Calculations on calcium sulfide [Fm-3m, cubic] (fixed SrS cell) with HSE yield a theoretical band gap of 3.68 eV. As measured, unstrained CaS (NaCl type, Fm-3m) has a band gap of 4.43 eV (single crystal, 2 K, indirect, X conduction band to Γ valence band).
Calculations on selenium [P3121, trigonal] (+1.5% (0001) biaxial strain, out-of-plane dimension fixed) with PBE+D3(BJ) yield a theoretical band gap of 0.50 eV. In the lab, unstrained Se (P3121) shows a band gap of 1.74 eV.
Calculations on MgCd2HgS4 [P1, triclinic] with HSE06@PBE yield a theoretical band gap of 2.11 eV.
Calculations on sodium lanthanum titanate [I-42m, tetragonal] with HSE yield a theoretical band gap of 3.60 eV.
Calculations on Mg2CdZnO4 [C2/m, monoclinic] (-2% (100) biaxial strain) with r²SCAN yield a theoretical band gap of 1.48 eV.
Calculations on a sheet of SnSSe (uniaxially strained in-plane by -1.5%, normal to a shortest lattice vector) with HSE06@PBE yield a theoretical band gap of 1.46 eV.
With DFT-LDA, we obtain for manganese selenide [P4/nmm, tetragonal] a theoretical band gap of 0.00 eV. In the lab, MnSe (NaCl type, Fm-3m) shows a band gap of 2.5 eV.
Calculations on hcp samarium [P63/mmc, hexagonal] with PBEsol+SOC yield a theoretical band gap of 0.00 eV. As measured, Sm (α, R-3m) has a band gap of 0 eV (a metal, no gap).
Calculations on MgCdSTe [P3m1, trigonal] (+1% (0001) biaxial strain) with WC yield a theoretical band gap of 0.54 eV.
With HSE06@PBE, we obtain for spinel Sn3N4 [Fd-3m] a theoretical band gap of 1.55 eV. Measurements on it find a band gap of 1.55 eV (γ, spinel).
With HSE06@PBE, we obtain for boron nitride [Fmm2, orthorhombic] (+2.4% (010) biaxial strain) a theoretical band gap of 4.52 eV. When unstrained BN (phase not stated) is measured, the band gap is 6.0 eV (indirect).
Calculations on β-lead fluoride (-1.2% (001) biaxial strain) with vdW-DF yield a theoretical band gap of 4.46 eV. Measurements on unstrained PbF2 (CaF2 type, Fm-3m) find a band gap of 5.0 eV (approximate).
Calculations on AsSbSTe2 [R3m] (at 2 GPa) with GW (G₀W₀@PBE) (remark: doubtful: the step to a band edge, which was taken from another method's bands, may not hold here) yield a theoretical band gap of 0.25 eV.
Calculations on 2H-tungsten diselenide (+3% [11-20] uniaxial strain) with GW (G₀W₀@PBE) yield a theoretical band gap of 1.14 eV. In experiments on unstrained WSe2 (P63/mmc), the band gap is 1.2 eV (indirect).
With r²SCAN, we obtain for Cs4BiTaCl12 [P-3m1, trigonal] a theoretical band gap of 1.60 eV.
Calculations on cubic barium fluoride with PBEsol+D3(BJ) yield a theoretical band gap of 6.93 eV. As measured, BaF2 (Fm-3m) has a band gap of 11.0 eV (cubic fluorite).
Calculations on SrCo2P2 [I4/mmm, tetragonal] (-0.8% [001] uniaxial strain) with GGA-PBE yield a theoretical band gap of 0.00 eV.
With PBE0, we obtain for 2H-gallium antimonide a theoretical band gap of 0.99 eV. In the lab, GaSb (P63mc) shows a band gap of 0.84 eV (nanostructure, monochromated valence EELS onset).
Calculations on wurtzite MgS [P63mc] (+0.8% biaxial strain in the (0001) plane) with PBE0@PBE yield a theoretical band gap of 5.09 eV.
Calculations on 8H-zinc sulfide with RPBE+D3 yield a theoretical band gap of 2.21 eV. Experimentally, it has a band gap of 3.83 eV (8H).
With HSE06@PBE, we obtain for YInAl2O6 [R32, rhombohedral] (fixed LaYAl2O6 cell) a theoretical band gap of 3.70 eV.
With GGA-PBEsol, we obtain for PZT 50/50 [P4/mmm, tetragonal] a theoretical band gap of 1.65 eV.
Calculations on MgTiB4 [Pmmm, orthorhombic] (fixed MgScB4 cell) with GGA-PBEsol yield a theoretical band gap of 0.00 eV.
With r2SCAN+D3(BJ), we obtain for La2Ag4PbGa [R-3m, rhombohedral] a theoretical band gap of 0.00 eV.